CrSbF8 (space group No. 15) by r2SCAN+U+rVV10 => crystal density 3.26 g/cm³, ΔE vs. competing phases 47 meV atom⁻¹
LiBeBO3 (space group P1) by an optimally tuned hybrid (PBE-based) => theoretical difference between the minimum direct gap and the fundamental gap with the optimally tuned hybrid functional 0.18 eV, tuned percentage of short-range HF exchange 35.8 %, second central moment of the Wannier function used in the tuning procedure 0.89 Å²
Lu2Hf6O15 (space group No. 1) by r2SCANh => cell volume per atom 12 Å3/atom
Na2YbHfF8 (space group No. 82) by DFT (r2SCAN) => crystal density 5.75 g/cm³, ΔE vs. competing phases 19 meV atom⁻¹, atomization energy per atom 5.20 eV per atom
Li2ZnSiSe4 (space group No. 7) by HSEsol => theoretical direct gap Eg^dir 3.75 eV, crystal density 3.95 g/cm³, ΔE vs. competing phases -14 meV atom⁻¹
KLi2Be3P3 (space group No. 194) by r2SCAN+rVV10 => theoretical bandgap energy 1.6 eV
AlOCl (space group Pca21) by r2SCAN+D4 => crystal density 2.34 g/cm³, ΔE vs. competing phases 33 meV atom⁻¹; vs experiment: AlOCl (Pmmn): density 2.6 g/cm³ (powder, X-ray density, X-ray diffraction)
MnNbO4 (space group I41md) by derived from a Pourbaix diagram (r2SCAN+U, with tabulated energies of ions and oxides) => max. ΔG_pbx per Mn atom (pH 0, 1.23 to 1.8 V) 1.53 eV
Rb2MgSe2 (space group No. 72) by hybrid DFT (HSE06) => theoretical bandgap energy 3.2 eV
MgScBS4 (space group Pnma) by r2SCANh => formation energy per atom -1.4 eV per atom
Li7AlSi2 (space group No. 11) by DFT (PBE) => formation energy per atom -0.3 eV per atom
Li3BiF6 (space group P-1), gap: HSE06, wavelength: 589, thickness: 500 by DFT (r2SCAN) => theoretical EP at the smallest direct gap 0.00 eV